{"formula": "CoNiSi2", "sg": "Pmc2_1", "case": "neutral silicon vacancy (V_Si) (next to 4 Co, 2 Ni and 2 Si), 32-atom cell", "xc": "DFT (PBEsol)", "mean outward shift of the defect site's first shell of neighbours [Å]": 0.002, "largest shift of a host atom [Å]": 0.111}
{"formula": "Tl2AlInSe4", "sg": "I-42m", "xc": "PW91", "remark": "doubtful: it includes the strain energy of another functional's geometry", "energy of mixing from TlInSe2 and TlAlSe2 in the I4/mcm structure [meV/atom]": 1.979}
{"formula": "orthorhombic perovskite strontium zirconate(0 0 1) surface", "sg": "Pnma", "case": "8.6 Å film", "xc": "DFT (PBEsol)", "electron affinity [eV]": 2.28}
{"formula": "GeSnO4", "sg": "C2", "xc": "DFT (PBEsol)", "formation energy [eV per atom]": -1.49}
{"formula": "L12 Fe3Pt", "xc": "DFT (PBEsol)", "volume [Å³ per atom]": 12.4, "observed": "volume 14.49 Å³/atom (diffraction)"}
{"formula": "TaSiC2(11-20) surface", "sg": "R3m", "case": "4.8 Å film", "xc": "optB88-vdW", "work function [eV]": 4.72}
{"formula": "ordered In0.5Ga0.5Se", "sg": "Cm", "case": "2D sheet, 2 layers", "xc": "DFT (r2SCAN)", "remark": "doubtful", "ionization energy [eV]": 5.79}
{"formula": "chalcopyrite silver indium sulfide", "case": "neutral silver vacancy (V_Ag), 32-atom cell", "xc": "WC", "calculated widest gap near the Fermi level [eV]": 0.715, "calculated gap between filled and empty levels [eV]": 0.000, "observed": "undoped AgInS2 (chalcopyrite, I-42d): band gap 1.91 eV (300 K, direct, unpolarised light, photoconductivity)"}
{"formula": "Ag4BrClI2", "sg": "I4mm", "xc": "DFT (LDA)", "remark": "doubtful: it includes the strain energy of another functional's geometry", "energy of mixing from Ag2ClI and Ag2BrI in the P4mm structure [meV/atom]": -1.752}
{"formula": "Cd2HgZn2S5", "sg": "R3m", "xc": "Stillinger-Weber (force field)", "shear modulus (Hill average) [GPa]": 35.12, "Young's modulus (Hill average) [GPa]": 91.61, "elastic constant C11 [GPa]": 131.7, "elastic constant C12 [GPa]": 53.86, "elastic constant C13 [GPa]": 50.24, "elastic constant C33 [GPa]": 130.4}
{"formula": "half-Heusler MgCuSn", "case": "neutral boron at an interstitial site (B_i), 24-atom cell, from the pure elements", "xc": "PET-OMat-S (machine-learned potential)", "formation energy [eV]": 2.70}
{"formula": "Ti3VWSi3", "sg": "P6_322", "xc": "PW91", "remark": "doubtful: it includes the strain energy of another functional's geometry", "energy of mixing from Ti3V2Si3 and Ti3W2Si3 in the P63/mcm structure [meV/atom]": -14.38}